First-principles data

## 1T-PtSe2 (space group P-3m1), on the lattice of PtS2
r2SCAN+D3(BJ) results
remark: without LO-TO splitting
top optical phonon: 239 cm⁻¹

## Hg6SSe2Te3 (space group P3m1)
Stillinger-Weber (force field) results
remark: without LO-TO splitting
top optical phonon: 321 cm⁻¹

## CoPt2Si6 (space group P-3m1)
SevenNet-l3i5 (machine-learned potential) results
remark: without LO-TO splitting
top optical phonon: 387 cm⁻¹

## NbP2Ta (space group P-6m2)
GGA-PBEsol results
remark: without LO-TO splitting
top optical phonon: 405 cm⁻¹

## KLaHf2O6 (space group I-42m), +3% uniaxial strain along [001]
MACE-MPA-0+D3(BJ) (machine-learned potential) results
remark: without LO-TO splitting
top optical phonon: 753 cm⁻¹

## CdSe2Zn (space group P63mc), constrained to the HgZnSe2 lattice
GGA-PBEsol results
remark: without LO-TO splitting
top optical phonon: 228 cm⁻¹

## ZrSc3N4 (space group Pm-3m)
r²SCAN results
remark: without LO-TO splitting
top optical phonon: 542 cm⁻¹

## Co2Ni3Si10 (space group Immm)
PET-OMat-S (machine-learned potential) results
remark: without LO-TO splitting
top optical phonon: 393 cm⁻¹

## CsF2Tl (space group P4/mmm)
GGA-PBEsol results
remark: without LO-TO splitting
top optical phonon: 192 cm⁻¹

## CdZnPbGeO6 (space group R3)
MACE-MPA-0 (machine-learned potential) results
remark: without LO-TO splitting
top optical phonon: 566 cm⁻¹

## B4N3P (space group P3m1)
GGA-PBEsol results
remark: without LO-TO splitting
top optical phonon: 1120 cm⁻¹

## CdHg4SeTe4 (space group I-4)
SevenNet-l3i5 (machine-learned potential) results
remark: without LO-TO splitting
top optical phonon: 145 cm⁻¹

## MgPbS2 (space group R3m)
rev-vdW-DF2 results
remark: without LO-TO splitting
top optical phonon: 330 cm⁻¹

## Sc4HgPb (space group P-6m2)
SevenNet-0 (machine-learned potential) results
remark: without LO-TO splitting
top optical phonon: 204 cm⁻¹

## NaMgSb (space group P4/nmm), -3.6% biaxial strain in the (001) plane, other dimensions held
SevenNet-l3i5 (machine-learned potential) results
remark: without LO-TO splitting
top optical phonon: 237 cm⁻¹

## AuCuHf2Si4 (space group P-4m2)
PET-MAD-S 1.6 (machine-learned potential) results
remark: without LO-TO splitting
top optical phonon: 339 cm⁻¹

## GeP2Pb (space group I-42d)
PET-OMAD-S (machine-learned potential) results
remark: without LO-TO splitting
top optical phonon: 368 cm⁻¹

## AlInN2 (space group R3m)
GGA-PBEsol results
remark: without LO-TO splitting
top optical phonon: 717 cm⁻¹

## lanthanum scandate (space group P3m1)
SevenNet-0 (machine-learned potential) results
remark: without LO-TO splitting
top optical phonon: 589 cm⁻¹

## SiCO4 (space group Cc)
SevenNet-l3i5 (machine-learned potential) results
remark: without LO-TO splitting
top optical phonon: 1246 cm⁻¹

## zinc-blende SiGe (space group F-43m), +2% uniaxial strain along [111]
PET-OMAD-S (machine-learned potential) results
remark: without LO-TO splitting
top optical phonon: 400 cm⁻¹
experiment: Si0.5Ge0.5 (diamond-type random alloy, Fd-3m): highest zone-centre phonon 490 cm⁻¹ (film, 300 K, Raman scattering)

## anatase TiO2 (space group I41/amd), +1% biaxial strain in the (001) plane
PET-MAD-S 1.6 (machine-learned potential) results
remark: without LO-TO splitting
top optical phonon: 579 cm⁻¹
experiment: unstrained TiO2 (anatase, I41/amd): highest zone-centre phonon 639 cm⁻¹ (powder, Raman)

## disilicon dinitride oxide (space group Cmc21), -2% (010) biaxial strain
GGA-PBEsol results
remark: without LO-TO splitting
top optical phonon: 1077 cm⁻¹

## iron diboride (space group Pnma), -2% (010) biaxial strain
PET-OMat-S+D3(BJ) (machine-learned potential) results
remark: without LO-TO splitting
top optical phonon: 962 cm⁻¹

## O4RuTi (space group Cmmm)
GGA-PBE results
remark: without LO-TO splitting
top optical phonon: 732 cm⁻¹

## AlGa3P2Sb2 (space group Amm2)
GGA-PBE results
remark: without LO-TO splitting
top optical phonon: 382 cm⁻¹

## matlockite-type BaFI (space group P4/nmm), -2.25% strain applied along the [110] axis
r²SCAN results
remark: doubtful: it relaxed to a cell whose proportions differ from the given one's by over 8%; without LO-TO splitting
top optical phonon: 252 cm⁻¹

## dihafnium sulfide (space group P63/mmc), at 4 GPa
GGA-PBE results
remark: without LO-TO splitting
top optical phonon: 328 cm⁻¹

## cotunnite HfO2 (space group Pnma), at 4.5 GPa
GGA-PBE results
remark: without LO-TO splitting
top optical phonon: 695 cm⁻¹
experiment: HfO2 (monoclinic, P21/c) at ambient pressure: highest zone-centre phonon 774 cm⁻¹ (highest Raman-active mode, Raman spectroscopy)

## SnSi7 (space group R3)
GGA-PBE results
remark: without LO-TO splitting
top optical phonon: 459 cm⁻¹

## Al6As5P (space group P3m1)
SevenNet-l3i5 (machine-learned potential) results
remark: without LO-TO splitting
top optical phonon: 414 cm⁻¹

## 4H-germanium (space group P63/mmc), -2% (0001) biaxial strain
GFN1-xTB (tight binding) results
remark: without LO-TO splitting
top optical phonon: 246 cm⁻¹
experiment: unstrained Ge (diamond, Fd-3m): highest zone-centre phonon 300.7 cm⁻¹ (single crystal, 298 K, Raman scattering)